DFT results

[r²SCAN] ZrCd (#99): formation energy per atom = -0.1 eV per atom
[r²SCAN] K3PtGe4 (#59): density = 4.24 g cm⁻³, formation energy with respect to competing phases = 24 meV atom⁻¹, atomisation energy per atom = 3.29 eV per atom, density of states at the Fermi energy = 0.18 per eV per atom
[optB86b-vdW] ordered AlSb0.5As0.5 (#160): calculated energy gap = 0.5 eV
[r²SCAN] K2NiF4-type Ba2PbO4: shear modulus = 48 GPa, Young's modulus E = 123 GPa
[r2SCAN+rVV10] CaSiH (#166): formation energy per atom = -0.5 eV per atom
[anisotropic Eliashberg theory in PBEsol] vulcanite CuTe (Pmmn): superconducting critical temperature Tc (anisotropic Migdal–Eliashberg) = 2.4 K
[HSE] hexagonal CsAlF4 (#189): mean atomic volume = 16 Å³ per atom [experiment: volume = 16.12 Å³/atom (diffraction)]
[HSE] CrSeBr (#59): calculated energy gap = 1.1 eV
[r2SCAN+rVV10] KCaAs (#129): density = 2.60 g cm⁻³, formation energy with respect to competing phases = -60 meV atom⁻¹, atomisation energy per atom = 3.10 eV per atom
[harmonic phonons (r2SCAN+U, with PBEsol+U's Born charges)] Li3CoF5 (#2): lowest optical phonon frequency at Γ from r2SCAN+U (negative if imaginary) = 84 cm^-1, highest zone-centre mode frequency from r²SCAN+U, neglecting LO–TO splitting = 596 cm^-1, r2SCAN+U frequency of the lowest cell-doubling zone-boundary phonon (imaginary modes listed as negative) = 48 cm^-1, imaginary soft-mode frequency from r2SCAN with a Hubbard U correction (most negative value, 0 if none) = 0 cm^-1, phonon ω_max (r2SCAN+U) = 630 cm^-1, ⟨ωph⟩ (r2SCAN+U) = 298 cm^-1
[r2SCAN+rVV10] Na2TlSbS4 (#114): density = 4.25 g cm⁻³, formation energy with respect to competing phases = -15 meV atom⁻¹, atomisation energy per atom = 3.24 eV per atom
[r2SCAN+rVV10] monoclinic CsSnCl3 (#14): formation energy per atom = -1.7 eV per atom
[HSE] RhTeCl (C2/m): calculated energy gap = 1.7 eV [experiment: band gap = 0.7 eV (295 K, transmission EELS excitation onset)]
[r²SCAN] Sc2ReAg2 (I4/mmm): formation energy per atom = -0.2 eV per atom
[HSE] Ba2H3Br (P-3m1): calculated minimum direct energy gap = 3.47 eV
[r²SCAN] Fe2P-type BaCl2: formation energy per atom = -2.9 eV per atom [experiment: BaCl2 (Pnma): formation enthalpy = -858.5 kJ/mol (298 K, experimental value from the JANAF tables)]
[r2SCAN+rVV10] Hg2SO4 (#1): magnetization M = 0.0 μB per atom
[r2SCAN+rVV10, from the optical spectrum] Na7TlSe2 (I4/mmm): ħω_p (Drude) = 2.78 eV
[r2SCAN+rVV10] Sr3Ga2Se6 (#15): mean atomic volume = 28 Å³ per atom
[HSE] CaAlSiN3 (Cc): calculated energy gap = 4.7 eV [experiment: CaAlSiN3 (orthorhombic, Cmc21): band gap = 4.91 eV]
[r²SCAN] Rb2TiP2 (#72): mean atomic volume = 32 Å³ per atom
[r²SCAN] RaHfS3 (#140): magnetization M = 0.0 μB per atom
[r²SCAN] RbNaNb2O6 (R3m): clamped-ion permittivity ε∞ computed with the r2SCAN functional = 4.86
[optB86b-vdW] AsTeI (P3m1): mean atomic volume = 32 Å³ per atom
[r²SCAN] Ta6PdSb (#200): magnetization M = 0.0 μB per atom
[r2SCAN+rVV10] BeV2O6 (#122): formation energy per atom = -2.6 eV per atom
[r²SCAN] CaZnAl (#74): flat-surface absorptance averaged over the solar spectrum = 29 %, −ε1/ε2 at 300 nm = 0.31, reflectivity at 300 nm = 47 %, visible light transmission (VLT) at 10 nm film thickness = 30 %, reflectance difference between polarizations at 300 nm = 8 points
[r²SCAN] Ni3Be2Zn (#65): formation energy per atom = -0.3 eV per atom
[r2SCAN+rVV10] KScTe2 (#160): magnetization M = 0.0 μB per atom
[HSE] AlI3 (#14): calculated energy gap = 4.0 eV
[HSE] Rb2PtS2 (Immm): calculated minimum direct energy gap = 3.02 eV, density = 5.37 g cm⁻³, formation energy with respect to competing phases = -81 meV atom⁻¹
[r²SCAN] Lu2RhIr (#123): density = 14.45 g cm⁻³, formation energy with respect to competing phases = 12 meV atom⁻¹, density of states at the Fermi energy = 0.37 per eV per atom